{"compound": "BaSrTi2O6", "space_group": "Fm-3m", "method": "optB88-vdW", "V/N [Å³ per atom]": 12.6}
{"compound": "Nd2O3", "space_group": "P-3m1, No. 164", "system": "ε_biax = +1% in the (0001) plane", "expt.": "unstrained Nd2O3 (P321): volume 15.35 Å³/atom (diffraction)", "method": "PET-OMat-S (machine-learned potential)", "V/N [Å³ per atom]": 15.8}
{"compound": "Al3Hf3C5", "space_group": "P63/mmc, No. 194", "system": "ε_biax = -1% in the (0001) plane", "method": "CHGNet 0.3.0 (machine-learned potential)", "V/N [Å³ per atom]": 11.9}
{"compound": "SnCaNa2O4", "space_group": "C2/m, No. 12", "method": "PET-OMAD-S (machine-learned potential)", "V/N [Å³ per atom]": 12.8}
{"compound": "Sn7Si", "space_group": "P-43m", "method": "GFN1-xTB (tight binding)", "V/N [Å³ per atom]": 32.5}
{"compound": "BiGaNi2", "space_group": "Pmn21, No. 31", "system": "ε_biax = +1.6% in the (001) plane", "method": "PBE", "V/N [Å³ per atom]": 16.6}
{"compound": "B1 ErAs", "expt.": "volume 23.54 Å³/atom (diffraction)", "method": "MS2", "V/N [Å³ per atom]": 23.5}
{"compound": "YScIn2N4", "space_group": "Cm", "system": "+2% biaxial strain in the (100) plane", "method": "PET-MAD-S 1.6 (machine-learned potential)", "V/N [Å³ per atom]": 13.1}
{"compound": "Al2Pt3Co3", "space_group": "Fmmm, No. 69", "system": "FM ordering", "method": "PBEsol", "V/N [Å³ per atom]": 13.0}
{"compound": "wurtzite GaAs", "space_group": "P63mc", "system": "+1.2% uniaxial strain along [0001]", "expt.": "unstrained GaAs (F-43m): volume 22.59 Å³/atom (diffraction)", "method": "AM05", "V/N [Å³ per atom]": 23.4}
{"compound": "Sn6SSe2Te3", "space_group": "C2", "method": "PBE", "V/N [Å³ per atom]": 30.2}
{"compound": "Fe2Pt2PdNi3", "space_group": "Pmm2", "method": "PET-OMat-S (machine-learned potential)", "V/N [Å³ per atom]": 13.0}
{"compound": "MoSTe", "space_group": "R3m, No. 160", "system": "ε_biax = -2.4% in the (0001) plane", "method": "PET-MAD-S 1.6+D3(BJ) (machine-learned potential)", "V/N [Å³ per atom]": 20.3}
{"compound": "HfNbPb2O6", "space_group": "P4/mmm, No. 123", "method": "SevenNet-l3i5 (machine-learned potential)", "V/N [Å³ per atom]": 14.2}
{"compound": "Al8Se7S", "space_group": "Pm, No. 6", "method": "r2SCAN+D3(BJ)", "V/N [Å³ per atom]": 24.5}
{"compound": "HfSi3O8", "space_group": "C2", "system": "+0.8% uniaxial strain along [001]", "method": "PET-OMAD-S (machine-learned potential)", "V/N [Å³ per atom]": 18.1}
{"compound": "fcc Ni", "system": "ε_biax = +1.6% in the (111) plane", "expt.": "unstrained Ni (Fm-3m): volume 10.94 Å³/atom (diffraction)", "method": "EAM (force field)", "V/N [Å³ per atom]": 11.2}
{"compound": "Ta2O5", "space_group": "I4/mmm, No. 139", "system": "P = 5 GPa", "expt.": "Ta2O5 (Pmmm) at ambient pressure: volume 12.73 Å³/atom (diffraction)", "method": "SevenNet-l3i5 (machine-learned potential)", "V/N [Å³ per atom]": 18.6}
{"compound": "WNb", "space_group": "R-3m, No. 166", "method": "PBE", "V/N [Å³ per atom]": 16.9}
{"compound": "Sn2SrBaS6", "space_group": "P-6m2, No. 187", "method": "PBEsol", "V/N [Å³ per atom]": 24.8}
{"compound": "ZnMgO2", "space_group": "R3m, No. 160", "system": "P = 8 GPa", "method": "LDA", "V/N [Å³ per atom]": 11.0}
{"compound": "GaInSbAs3", "space_group": "P3m1, No. 156", "method": "PBE", "V/N [Å³ per atom]": 28.7}
{"compound": "Al2GaInP4", "space_group": "Cm, No. 8", "system": "ε_biax = -4.5% in the (001) plane", "method": "PBEsol", "V/N [Å³ per atom]": 20.4}
{"compound": "In4ZnCdO8", "space_group": "F-43m, No. 216", "method": "MACE-MPA-0 (machine-learned potential)", "V/N [Å³ per atom]": 13.9}
{"compound": "Co6WTa", "space_group": "P-6m2, No. 187", "method": "PET-OMat-S (machine-learned potential)", "V/N [Å³ per atom]": 11.8}
{"compound": "Sn4C3Ge", "space_group": "P-4m2, No. 115", "method": "PBEsol", "V/N [Å³ per atom]": 18.6}
{"compound": "ReRu", "space_group": "P3m1", "system": "-1.5% biaxial strain in the (0001) plane", "method": "PBEsol", "V/N [Å³ per atom]": 13.6}
{"compound": "Zn2CdMgS4", "space_group": "P3m1, No. 156", "system": "uniaxial strain ∥ [0001]: -3%", "method": "PET-OMAD-S (machine-learned potential)", "V/N [Å³ per atom]": 21.1}
{"compound": "zincblende ZnS", "space_group": "F-43m, No. 216", "system": "uniaxial strain ∥ [111]: +1.5%", "expt.": "unstrained ZnS (F-43m): volume 19.78 Å³/atom (diffraction)", "method": "MS2", "V/N [Å³ per atom]": 19.8}
{"compound": "Ni2CoMn", "space_group": "Pmmm, No. 47", "system": "uniaxial strain ∥ [001]: -0.5%", "method": "PBEsol", "V/N [Å³ per atom]": 10.6}
{"compound": "InSbSe3", "space_group": "C2/m, No. 12", "method": "PBE+D3(BJ)", "V/N [Å³ per atom]": 25.5}
{"compound": "Li2Cs2SiO4", "space_group": "P-1, No. 2", "system": "ε_biax = -2.4% in the (100) plane", "method": "PBE", "V/N [Å³ per atom]": 16.1}